Calculated properties

At the MACE-MPA-0+D3(BJ) (machine-learned potential) level, Cd3Zn4Se7 [R3m] (+2% biaxial strain in the (0001) plane) shows an atomic volume of 26 Å³ per atom.
According to GGA-PBEsol, AgMg2GaO4 [I-42m] (+2.25% shear strain between [001] and [100]) has a strain energy per atom of 0.995 meV/atom and a shear component of the stress tensor of 1.124 GPa.
At the HSEsol level, Sc3RuAg2 [P4/mmm] shows a DOS near EF (about ±0.2 eV) of 0.499 states/eV per atom, a VRH shear modulus G of 47.41 GPa, an E_VRH of 124.0 GPa, a C11 of 192.3 GPa, a C12 of 68.81 GPa and a C13 of 77.50 GPa.
According to WC, Cr2InGaO6 [Pm, monoclinic] has a DOS near EF (about ±0.2 eV) of 0.086 states/eV per atom, a spin polarization ratio near the Fermi energy of 91.87 % and a largest local spin magnetic moment μ_spin of 2.838 μB.
According to GGA-PBEsol, Cu2CdSiSSe3 [Cm, monoclinic] (uniaxial [100] strain of +1.6%, laterally clamped) has a strain energy per atom of 1.929 meV/atom and a longitudinal stress in uniaxial tension (+) or compression (−) of 1.817 GPa.
According to B1WC, zinc-blende gallium antimonide [F-43m, cubic] has a theoretical E_gap of 0.8 eV. When it is measured, the band gap is 0.67 eV (298 K).
According to PET-OMat-S (machine-learned potential), Y6Zn3AlGa2 [Immm, orthorhombic] (uniaxially strained by +1.2% along [001]) (remark: without LO-TO splitting) has a highest-frequency Γ mode without LO–TO splitting of 249 cm⁻¹.
At the HSE12s level, ordered LaSn0.25Ge0.75 [Cm, monoclinic] shows an atomic volume of 28 Å³ per atom.
At the optB86b-vdW level, RhAuCu4 [F-43m, cubic] shows a DOS near EF (about ±0.2 eV) of 0.420 states/eV per atom.
According to GGA-PBEsol, K2HSBr [P2_1/m, monoclinic] has a lowest zone-centre optic mode frequency (negative when imaginary) of 41.77 cm⁻¹, an average high-frequency dielectric constant of 2.775 and a direction-averaged n(0) of 1.666.
According to PET-OMat-S+D3(BJ) (machine-learned potential), SbSe [P-3m1] has a lowest zone-centre optic mode frequency (negative when imaginary) of 20.01 cm⁻¹.
According to GGA-PBEsol, ordered Ga0.5Al0.5N [P4/nmm, tetragonal] (P = 2.5 GPa) has a theoretical E_gap of 2.0 eV.
According to PET-MAD-S 1.6 (machine-learned potential), LaYPtCu [Amm2, orthorhombic] has an atomic volume of 23 Å³ per atom.
At the HSE level, InB3AsPSb2 [P1, triclinic] shows a theoretical E_gap of 0.6 eV.
According to r²SCAN, β-lithium nitride [P6_3/mmc, hexagonal] has an atomic volume of 8 Å³ per atom. In the lab, Li3N (P6/mmm) shows a volume of 11.36 Å³/atom (diffraction).
At the BEEF-vdW level, Ba2Hg3Ga [Pmm2, orthorhombic] (in the Ba2Ag3Ga lattice) shows a theoretical E_gap of 0.0 eV.
At the MACE-MPA-0+D3(BJ) (machine-learned potential) level, Sr2AlTaO6 [R-3] shows a ΔHf of -3.3 eV/atom.
At the OFR2 level, HfTaNb2N4 [P4mm] shows a ΔHf of -1.4 eV/atom.
At the vdW-DF3-opt2 level, SrMgZn [P4/nmm, tetragonal] shows an atomic volume of 27 Å³ per atom.
According to GGA-PBEsol, Mg4AlNbO8 [F-43m, cubic] (remark: without LO-TO splitting) has a highest-frequency Γ mode without LO–TO splitting of 833 cm⁻¹.
According to r²SCAN, MgGeP2 (magnesium germanium phosphide) [I-42d, tetragonal] has a ΔHf of -0.4 eV/atom.
According to r²SCAN, BaAl3Si [I4mm] (on the lattice of BaGa3Si) has a room-temperature resistivity of 18 μΩ-cm.
According to LDA, ZrNbAl2Ga2 [Imm2] has an atomic volume of 16 Å³ per atom.
At the MN15 level, SrAl2Te4 [P4/nbm, tetragonal] ((110)-plane biaxial strain: -3%) shows a theoretical min. direct gap of 3.325 eV.